Computed values

Crystal	Symmetry	Case	Method	Result	observed
KSbO3	R-3, no. 148	temperature: 300	HSE06	κph at 300 K along the most thermally conductive direction, from the BTE at the HSE06 level 8.40 W/(m K); isotopically pure mean κL at 300 K (HSE06, BTE) 6.42 W/(m K); relative contribution of four-phonon processes to the scattering of heat-carrying modes at 300 K, from the Boltzmann transport equation with HSE06 6.4 %; phonon MFP at 50% of cumulative κL at 300 K from the HSE06 Boltzmann transport equation 33.9 nm; HSE06 lattice thermal conductivity in the a direction at 300 K from the phonon BTE 8.40 W/(m K); BTE-calculated LTC along the b axis at 300 K using HSE06 8.40 W/(m K)	-
AgGaGeSiP4	I-4, no. 82	-	r2SCAN+rVV10	G 51 GPa; elastic modulus (E) 129 GPa	-
KBaYWO6	F-43m, no. 216	temperature: 900, carriers: electrons, doping: 19	r²SCAN	best-to-worst-axis S²σ ratio at 900 K from AMSET, at the electron concentration that maximizes the best-axis S²σ 1.0; zT_max (n-type, 900 K, assumed κ_lat) 0.61; electron DP constant 0.5 eV; high-frequency dielectric constant used as input to AMSET 4.3; static dielectric constant εs (AMSET input) 34.8; effective polar optical phonon energy 68 meV	-
CdGeTeO6	P312	-	HSE06	V/N 12 Å³/atom	-
Cs2Hg3SiTe6	C2/c	(001) surface	r²SCAN	surface energy 0.1 J m-2	-
Ba2GaTaO6	Fm-3m, no. 225	-	HSE06	magnetic moment per atom 0.0 Bohr magnetons per atom	-
PbBi2MgTi2O9	P3c1	gap: HSE06, wavelength: 450, thickness: 500	r2SCAN with independent particles and HSE06's gap, at 450 nm	real part of the refractive index at 450 nm (provided the direct gap exceeds the photon energy) 2.56; refractive-index anisotropy Δn at 450 nm (when below the direct energy gap) 0.149	-
RbCuS2	Cmcm, no. 63	-	r²SCAN	density 2.87 g/cm3; energy above the convex hull of competing phases 65 meV/atom; E_coh 3.32 eV per atom	-
CuAg2Zn3	P4/mmm, no. 123	-	r²SCAN	density 9.07 g/cm3; energy above the convex hull of competing phases 22 meV/atom; E_coh 2.39 eV per atom; density of states at the Fermi energy 0.24 per eV per atom	-
MgHfAlB6	P6mm, no. 183	-	phonons alone in r2SCAN, at 300 K	electron λ_mfp (300 K, r2SCAN) 42.3 nm	-
(001) MgTiON surface	P4/mmm, no. 123	-	r²SCAN	surface energy 1.2 J m-2	-
Sn16Te7O40	P1, no. 1	-	r2SCAN+rVV10	magnetic moment per atom 0.0 Bohr magnetons per atom	-
RuAl6Ge2	P-62m, no. 189	-	r²SCAN	ratio of the second-largest to the largest principal plasma energy 0.63; flat-surface solar absorptance 41 %; T_vis (daylight, 10 nm thick film) 13 %; quasi-static Q_LSPR (−ε1/ε2) at 633 nm 0.00; reflectance (633 nm) 58 %; reflectance contrast between polarisations at 633 nm 2 points	-
Sc2PdB3C3Bi	R3, no. 146	-	HSE06	calculated direct band gap 0.51 eV	-
LuMg2S3	P-3m1, no. 164	-	r²SCAN	E_form -1.7 eV per atom	-
CsCl3	P63/mmc	-	HSE06+D3	V/N 30 Å³/atom	-
WMoSe3S	P3m1, no. 156	-	HSE06	calculated band gap 1.2 eV	-
MgZn3O4	Pmc21, no. 26	-	r²SCAN	calculated direct band gap 1.74 eV	Mg0.25Zn0.75O (alloy, wurtzite, P63mc): band gap 3.8 eV (film, 300 K, optical absorption)
LaSe2	P4/nmm, no. 129	-	vdW-DF-cx	E_form -1.8 eV per atom	-
(105) NiCu2ZnGa surface	I4mm, no. 107	non-spin-polarized	r²SCAN	surface energy 1.5 J m-2	-
TiSnF6	R-3, no. 148	-	r²SCAN	magnetic moment per atom 0.0 Bohr magnetons per atom	-
LiBiTe2	R-3m, no. 166	temperature: 300, bands: hse06, carriers: holes, doping: 19	strained cells' stresses (r2SCAN)	AMSET input longitudinal modulus 57 GPa	-
Dy2O3	P-3m1, no. 164	-	r²SCAN	V/N 13 Å³/atom	Dy2O3 (Ia-3): volume 15.01 Å³/atom (diffraction)
CdGaAsS	Pmn21	-	r2SCAN+rVV10	E_form -0.6 eV per atom	-